Calculated properties

Experiment gives NaCrSi2O6 (C2/c) an ordered moment of 2.3 μB (for Cr). With rVV10, we obtain for NaCrSi2O6 (space group C2/c) a spin moment per Cr atom of 2.33 μ_B.
Experiment gives Cr2(SO4)3 (R-3) a formation enthalpy of -2949.7 kJ/mol (298 K). With revPBE+D3, we obtain for chromic sulfate (Cr2(SO4)3) (space group R-3, #148) (remark: D3 may have made this false) a formation energy from the elements of -1.43 eV atom⁻¹.
In experiments on ReCl3 (R-3m), the formation enthalpy is -789 kJ/mol for Re3Cl9 (hexagonal, 298 K). Calculations on rhenium trichloride (ReCl3) (space group R-3m, #166) with PET-OMATPES (a learned potential that was trained on r²SCAN), at its own relaxed structure and not DFT's yield a formation energy from the elements of -0.86 eV atom⁻¹.
When SmAlO3 (Pnma) is measured, a = 5.29, b = 7.474, c = 5.291 Å (diffraction, on the paper's own axes). Calculations on samarium aluminate perovskite with r²SCAN+rVV10 yield a lattice parameter along the a axis of 5.270 Å, a cell length b of 7.448 Å and a lattice parameter c of 5.275 Å.
With r²SCAN+D3, we obtain for α-yttrium trialuminide an atomic volume of 19.3 Å^3/atom.
When NaBr (Fm-3m) is measured, the static permittivity is 6.4 (table mostly at 300 K). Calculations on rock-salt sodium bromide (space group Fm-3m, #225) with r²SCAN+D4 yield a static k value of 5.9.
Calculations on barium zinc pyrophosphate (BaZnP2O7) (space group P-1, #2) with LDA (remark: of the electrons alone, at long wavelengths) yield a refractive index of 1.76 and a Δn of 0.0509.
Experiment gives BaZn2As2 (Pnma) a = 10.01, b = 4.246, c = 10.91 Å (diffraction, on the paper's own axes). With revTPSS, we obtain for orthorhombic BaZn2As2 a lattice parameter along the a axis of 9.861 Å, a cell length b of 4.236 Å and a lattice parameter c of 10.850 Å.
With rVV10, we obtain for LaSbS2Br2 (space group P21/c) a formation energy from the elements of -1.37 eV atom⁻¹.
As measured, Cr7C3 (Pnma) has a formation enthalpy of -149.2 kJ/mol (298 K, adiabatic oxygen combustion calorimetry). With revTPSS, we obtain for Cr7C3 (space group Pnma) a formation energy from the elements of -0.15 eV atom⁻¹.
With BEEF-vdW, we obtain for Cs2Ag2TiS4 (space group P42/mcm) a formation energy from the elements of -1.05 eV atom⁻¹.
When K3CdB5O10 (P21/c) is measured, the volume is 13.75 Å³/atom (296 K, diffraction). With HSEsol, we obtain for K3CdB5O10 (space group P21/c, #14) (remark: it relaxed far from the starting structure) an atomic volume of 14.0 Å^3/atom.
With HSEsol, we obtain for TmAu3 (space group Pmmn, #59) a formation energy from the elements of -0.76 eV atom⁻¹.
Experiment gives Ti2AlN (P63/mmc) a = 2.99, c = 13.61 Å. Calculations on Ti2AlN (space group P63/mmc) with LAK yield a lattice parameter along the a axis of 2.993 Å and a lattice parameter c of 13.705 Å.
In experiments on In2O3 (Ia-3), the formation enthalpy is -925.79 kJ/mol, or -1.919 eV/atom (cubic, 298.15 K). Calculations on bixbyite indium(III) oxide (space group Ia-3, #206) with GGA-PBEsol yield a formation energy from the elements of -1.65 eV atom⁻¹.
Measurements on Fe4N (Pm-3m) find a = 3.799 Å (γ, powder, in multiphase product, ammonia at 450 C, X-ray diffraction). Calculations on γ′-tetrairon nitride (space group Pm-3m, #221) with AM05 yield a lattice parameter along the a axis of 3.677 Å.
Measurements on Dy2O3 (Ia-3) find a = 10.665 Å (X-ray powder diffraction). With GGA-PBE, we obtain for cubic dysprosia a lattice parameter along the a axis of 10.668 Å.
In experiments on HgIn2Se4 (I-4), the volume is 28.00 Å³/atom (diffraction). With BEEF-vdW, we obtain for defect chalcopyrite mercury indium selenide an atomic volume of 31.2 Å^3/atom.
Measurements on MnO (Fm-3m) find a formation enthalpy of -385.1 kJ/mol (cubic, 298 K). With PBE0, we obtain for rock-salt manganese(II) oxide a formation energy from the elements of -1.91 eV atom⁻¹.
With B3LYP, we obtain for Cu3SbSe4 (space group I-42m, #121) an elastic stiffness constant C33 of 72.9 GPa, an elastic stiffness constant C44 of 35.5 GPa and an elastic stiffness constant C66 of 36.0 GPa.
As measured, ZrW2O8 (P213) has a band gap of 4.0 eV. With HSE, we obtain for ZrW2O8 (space group P213) (on the r2SCAN structure) a calculated energy gap of 5.17 eV.
As measured, ZnSO4·7H2O (P212121) has a formation enthalpy of -735.6 kcal/mol for ZnSO4(H2O)7 (goslarite, 298 K). With GGA-PBE, we obtain for ZnSO4·7H2O (space group P212121) a formation energy from the elements of -1.12 eV atom⁻¹.
With G0W0@r²SCAN, we obtain for cristobalite-type boron phosphate (at the r2SCAN geometry) a calculated Eg^dir of 11.52 eV.
With vdW-DF-cx, we obtain for chernovite (yttrium arsenate) a formation energy from the elements of -2.50 eV atom⁻¹.